Calculated properties

BN [F-43m, no. 216], (110)-plane biaxial strain: +3% by GW (G₀W₀@PBE) → computed smallest direct gap 10.08 eV; vs experimental value: BN (hexagonal (h-BN), P63/mmc): smallest direct gap 6.45 eV (film, doped, 300 K, photocurrent excitation spectroscopy)
nitratine (NaNO3) [R-3c], at 5 GPa by PBE → computed smallest direct gap 3.453 eV
KNaTe [P4/nmm, no. 129] by HSE06 → computed smallest direct gap 2.863 eV
AlCaHSi [P3m1, no. 156], under biaxial strain of -3% in the (0001) plane, other dimensions fixed by GW (G₀W₀@PBE) → computed smallest direct gap 1.852 eV
Cl2Pb [Fm-3m, no. 225] by LDA → computed smallest direct gap 3.729 eV; vs experimental value: Cl2Pb (orthorhombic, Pnma): band gap 4.88 eV (298 K)
B2NP [P-4m2, no. 115], [001] axis strained by +4.5%, remaining dimensions unchanged by GFN1-xTB (tight binding) → computed smallest direct gap 2.840 eV
CuAu-ordered GaAlAs2 [P-4m2] by HSE06@PBE → computed smallest direct gap 1.825 eV
chalcopyrite As2GeMg by LDA → computed smallest direct gap 0.713 eV